Benchmark for Th3P4-type Sm3S4

### Lattice constant a
| source | value | notes |
|---|---|---|
| experiment | 8.556 Å | Th3P4 type |
| experiment | 8.5 Å | diffraction |
| experiment | 8.543 Å | Th3P4 type |
| experiment | 8.56 Å | diffraction |
| GGA-PBEsol | 8.386 Å | calculated |

### Density
| source | value | notes |
|---|---|---|
| experiment | 6.11 g/cm³ | pycnometry |
| GGA-PBEsol | 6.525 g/cm³ | calculated |
| r²SCAN | 6.31 g/cm³ | calculated |

### Volume
| source | value | notes |
|---|---|---|
| experiment | 22.27 Å³/atom | diffraction |
| experiment | 21.93 Å³/atom | diffraction |
| experiment | 22.40 Å³/atom | diffraction |
| MACE-MPA-0 (machine-learned potential) | 21.79 Å³/atom | calculated |
| GGA-PBEsol | 21.06 Å³/atom | calculated |
| r²SCAN | 21.78 Å³/atom | calculated |